{"compound": "Zn3InGaO6", "space_group": "R3m", "method": "r²SCAN+D3(BJ)", "ΔH_f [eV/atom]": -1.81}
{"compound": "AuBr", "space_group": "P42/ncm", "experiment": "formation enthalpy -14 kJ/mol (powder, 298.15 K, evaluated thermochemical table)", "method": "optB88-vdW", "remark": "doubtful: it includes the strain energy of another functional's geometry", "ΔH_f [eV/atom]": -0.29}
{"compound": "ordered Ti0.25Zr0.75O2", "space_group": "Pmm2", "method": "DFT-LDA", "ΔH_f [eV/atom]": -3.72}
{"compound": "W3ZrSe8", "space_group": "P-6m2", "method": "DFT (r2SCAN)", "remark": "doubtful: it includes the strain energy of another functional's geometry", "ΔH_f [eV/atom]": -0.73}
{"compound": "Mg3As2", "space_group": "Pn-3m", "experiment": "Mg3As2 (phase not stated): formation enthalpy -371.5 kJ/mol (298 K)", "method": "DFT-LDA", "ΔH_f [eV/atom]": -0.44}
{"compound": "ZrPdSe4", "space_group": "P2/m", "method": "vdW-DF", "ΔH_f [eV/atom]": -0.76}
{"compound": "TaNbO5", "space_group": "Pm", "method": "MACE-MPA-0 (machine-learned potential)", "remark": "doubtful", "ΔH_f [eV/atom]": -2.88}
{"compound": "ordered Hf0.5Ti0.5NCl", "space_group": "Pmm2", "method": "PBE+D3(BJ)", "ΔH_f [eV/atom]": -1.76}
{"compound": "Al6Se7", "space_group": "P21/m", "method": "DFT (PBEsol)", "ΔH_f [eV/atom]": -0.64}
{"compound": "Gd3Ni8Sb4", "space_group": "Fm-3m", "method": "PBE+U", "ΔH_f [eV/atom]": -0.47}
{"compound": "TaNbP2", "space_group": "P-6m2", "method": "DFT (PBE)", "ΔH_f [eV/atom]": -0.98}
{"compound": "SnHfSi2O8", "space_group": "Pmmm", "method": "MACE-MPA-0 (machine-learned potential)", "ΔH_f [eV/atom]": -2.53}
{"compound": "Ga3Al2P3Bi2", "space_group": "R3m", "method": "DFT (PBEsol)", "ΔH_f [eV/atom]": -0.09}
{"compound": "Fe2Pt3", "space_group": "I4/mmm", "method": "MACE-MPA-0 (machine-learned potential)", "ΔH_f [eV/atom]": -0.22}
{"compound": "ordered In0.5Sc0.5N", "space_group": "P3m1", "system": "P3m1 order with 12% unlike pairs", "method": "DFT (r2SCAN)", "ΔH_f [eV/atom]": -1.02}
{"compound": "CuZnO2", "space_group": "Ima2", "method": "revPBE", "remark": "doubtful", "ΔH_f [eV/atom]": -0.90}
{"compound": "WReSe2Te2", "space_group": "P-6m2", "method": "DFT-LDA", "remark": "doubtful: it includes the strain energy of another functional's geometry", "ΔH_f [eV/atom]": -0.08}
{"compound": "Li6PdV2F18", "space_group": "C2", "method": "PBE+U", "ΔH_f [eV/atom]": -2.91}
{"compound": "ordered In0.25Ga0.75P0.5Sb0.5", "space_group": "Pm", "method": "PBE+D3", "remark": "doubtful: it includes the strain energy of another functional's geometry", "ΔH_f [eV/atom]": -0.18}
{"compound": "ordered AgAsS1.5Te1.5", "space_group": "Cm", "method": "DFT (PBE)", "ΔH_f [eV/atom]": 0.02}
{"compound": "TaMoCo6", "space_group": "P-6m2", "method": "DFT-LDA", "remark": "doubtful: it includes the strain energy of another functional's geometry", "ΔH_f [eV/atom]": -0.25}
{"compound": "MgCuVF6", "space_group": "P-31c", "method": "PBE+U", "ΔH_f [eV/atom]": -2.91}
{"compound": "AuBiS2", "space_group": "P3m1", "method": "DFT-LDA", "remark": "doubtful: it includes the strain energy of another functional's geometry", "ΔH_f [eV/atom]": -0.02}
{"compound": "Dy2FeSbAs", "space_group": "Cmcm", "method": "DFT (PBE)", "ΔH_f [eV/atom]": -0.83}
{"compound": "Gd3FeTl10", "space_group": "Pmmm", "method": "PBE+U", "ΔH_f [eV/atom]": 0.07}
{"compound": "Sn3S4Se2", "space_group": "C2/m", "system": "C2/m order with 50% unlike pairs", "method": "SevenNet-0 (machine-learned potential)", "remark": "doubtful: it includes the strain energy of another functional's geometry", "ΔH_f [eV/atom]": -0.35}
{"compound": "Zr2Ag", "space_group": "I4/mmm", "method": "DFT (PBEsol)", "ΔH_f [eV/atom]": -0.12}
{"compound": "Cs2Zn3N2O", "space_group": "P6/mmm", "method": "DFT-LDA", "ΔH_f [eV/atom]": -0.10}
{"compound": "TiSiO4", "space_group": "P-421m", "method": "r²SCAN+D3(BJ)-ATM", "ΔH_f [eV/atom]": -3.06}
{"compound": "Cu2SnMoTe6", "space_group": "R3", "method": "RPBE", "remark": "doubtful: it includes the strain energy of another functional's geometry", "ΔH_f [eV/atom]": 0.03}
{"compound": "AgCu5AlSn", "space_group": "R3m", "method": "DFT (r2SCAN)", "remark": "doubtful: it includes the strain energy of another functional's geometry", "ΔH_f [eV/atom]": 0.02}
{"compound": "InGaAlN3", "space_group": "Cm", "method": "WC", "remark": "doubtful: it includes the strain energy of another functional's geometry", "ΔH_f [eV/atom]": -0.78}